First-principles data

At the r²SCAN+D3(BJ) level, Hf₂Sn₃Se₁₀ (space group #12) ((001) plane strained biaxially by +0.75%) shows a strain energy of 0.615 meV per atom and a mean in-plane normal stress in the tension-positive convention of 0.554 GPa. At the r2SCAN meta-GGA level, LaZrPd₆ (space group #123) shows a mean density of states in a window of roughly ±0.2 eV centred on EF of 0.176 states/eV per atom. At the GLLB-SC level, K₃TaSeTe₃ (space group #160) (under uniaxial strain of +1% in the [0001] direction) shows a calculated min. direct gap of 2.415 eV. According to HSE06 hybrid DFT, Fe₄IrPdGe₂ (space group #115) (remark: doubtful: it includes the strain energy of another functional's geometry) has a formation energy of -0.18 eV/atom. At the r2SCAN meta-GGA level, Sr3Mg2Ag2Bi4 (space group P-3m1) shows an average volume per atom of 31.2 Å³ per atom. At the DFT (PBEsol) level, PdNi₂AgIn₆ (space group #6) shows a formation energy of -0.21 eV/atom. At the PBEsol+D3(BJ) level, aluminium antimonide (space group #8) (remark: doubtful: it includes the strain energy of another functional's geometry) shows a formation energy of 0.17 eV/atom. In experiments on AlSb (F-43m), the formation enthalpy is -50.2 kJ/mol. At the AM05 level, ordered Sn₀.₇₅Ge₀.₂₅ (space group #122) shows an average volume per atom of 25.3 Å³ per atom. According to DFT (PBEsol), IrCo₂Ni₈ (space group #12) has a calculated energy band gap of 0.00 eV. At the r²SCAN+D3(BJ)-ATM level, C₂₀H₈S₂ (space group #14) (3 GPa) shows a calculated energy band gap of 2.03 eV. According to DFT (PBEsol), BeCd₃S₂Te₂ (space group #160) has a compression modulus of 53 GPa. At the DFT (PBEsol) level, Y₂NbVO₈ (space group #119) shows an average volume per atom of 13.7 Å³ per atom. At the evGW@r²SCAN level, Ca2MnSe3 (space group Cmcm) (spins ferromagnetic) shows a calculated energy band gap of 3.45 eV. According to MACE-MPA-0 (machine-learned potential), Ru₃Ni₂Cu (space group #156) has an elastic tensor component C44 of 89.18 GPa, a Poisson's ratio from the Hill-averaged bulk and shear moduli of 0.298, a polycrystalline longitudinal sound velocity of 5.881 km/s, a polycrystalline transverse sound velocity of 3.156 km/s and a ΘD (elastic) of 448.4 K. At the SCAN level, C₃H₉ClSn (space group #11) shows a calculated energy band gap of 5.16 eV. At the MACE-MPA-0 (machine-learned potential) level, diplutonium trioxide (space group #164) (uniaxial strain ∥ [112̄0]: +3.6%, transverse dimensions constant) shows a strain energy of 11.45 meV per atom and a uniaxial stress (tension positive) of 6.664 GPa. At the HISS level, Pb₂ZnSeTe₂ (space group #139) shows a calculated min. direct gap of 1.309 eV. At the HSE06+D3(BJ) level, TiSn₂Te₆ (space group #148) shows a mean density of states in a window of roughly ±0.2 eV centred on EF of 0.506 states/eV per atom. At the r2SCAN meta-GGA level, Au₅Al₃ (space group #65) shows a mean density of states in a window of roughly ±0.2 eV centred on EF of 0.211 states/eV per atom. According to MACE-MPA-0 (machine-learned potential), GdBi₂O₄Cl (space group #123) ((001) plane strained biaxially by -2%) (remark: without LO-TO splitting) has a maximum zone-center phonon frequency (no LO-TO splitting) of 532 cm-1. At the r2SCAN meta-GGA level, Ba₂InSnP (space group #11) shows an average first-shell bond length around the In site of 2.619 Å. At the DFT (PBEsol) level, Ni₉AuSn₂ (space group #164) shows an average volume per atom of 12.3 Å³ per atom. According to DFT (PBEsol), ScRu₂As₂ (space group #139) (same cell size and shape as ScRu₂P₂) has a mean density of states in a window of roughly ±0.2 eV centred on EF of 0.403 states/eV per atom. According to HSE06 hybrid DFT, chalcopyrite cadmium germanium diarsenide (+1.5% biaxial (110) strain at constant perpendicular cell length) has a calculated energy band gap of 0.36 eV. When unstrained CdGeAs2 (I-42d) is measured, the band gap is 0.57 eV.